Computed values

formula	symmetry	system	theory	remark	result	measured
RbCaVI2Cl4	C2, monoclinic	ferromagnetic	r2SCAN meta-GGA	-	largest local magnetic moment (spin contribution) 1.886 μB	-
RaMnTeO6	P312	at 2 GPa	HSE06 hybrid DFT	-	largest local magnetic moment (spin contribution) 2.924 μB	-
MgZnV2O6	Amm2, orthorhombic	magnetic ordering: 120° spiral	PBEsol+U	-	largest local magnetic moment (spin contribution) 0.741 μB; E − E(FM start) 0.244 meV per V atom	-
CaCuCl6	R-3, rhombohedral	-	vdW-DF-C09	doubtful: the run may have ended in a false, metastable or unconverged electronic or spin state	largest local magnetic moment (spin contribution) 0.001 μB	-
η-trimanganese dinitride	I4/mmm, tetragonal	ferromagnetic (100) planes stacked antiferromagnetically	HSE06 hybrid DFT	-	largest local magnetic moment (spin contribution) 4.018 μB	Mn3N2 (I4/mmm): ordered moment = 3.4 μB (for Mn, 11 K, neutron powder diffraction)
K6Fe2O5	Cm, monoclinic	uniaxial strain ε = +1.6% along [001]	PBEsol0	doubtful: the result may owe much to the strain of another method's geometry	largest local magnetic moment (spin contribution) 3.570 μB	-
InFeGaF6	C2, monoclinic	up-up-down-down spin configuration	HISS	-	largest local magnetic moment (spin contribution) 3.504 μB; energy referenced to the calculation started from parallel spins -0.075 meV per Fe atom	-
CsK2MnO4	I-42m	-	WC	-	largest local magnetic moment (spin contribution) 1.574 μB	-
Ba2NiP2	I4/mmm, tetragonal	P = 2 GPa	HSE06 hybrid DFT	-	largest local magnetic moment (spin contribution) 1.167 μB	-
Ni4Mo3WO16	C2, monoclinic	-	r2SCAN meta-GGA	-	largest local magnetic moment (spin contribution) 1.647 μB	-
nickel(II) metavanadate	Cmmm, orthorhombic	lattice parameters set to NiTa2O6 values	r2SCAN meta-GGA	-	largest local magnetic moment (spin contribution) 1.643 μB	-
Ba2PbMnO6	P-3m1, trigonal	all spins aligned parallel	optPBE-vdW	-	largest local magnetic moment (spin contribution) 2.735 μB	-